Simulation summary

PET-OMat-S (machine-learned potential) run on NiIn2 in I4/mcm, on the lattice of IrIn2 (remark: without LO-TO splitting) finished: highest Γ-point phonon frequency = 159 1/cm
r2SCAN run on β-gallium(III) nitride, +2.4% equibiaxial strain in (110), other strain components zero (remark: without LO-TO splitting) finished: highest Γ-point phonon frequency = 517 1/cm; vs measured: unstrained GaN (F-43m): highest zone-centre phonon = 552 cm⁻¹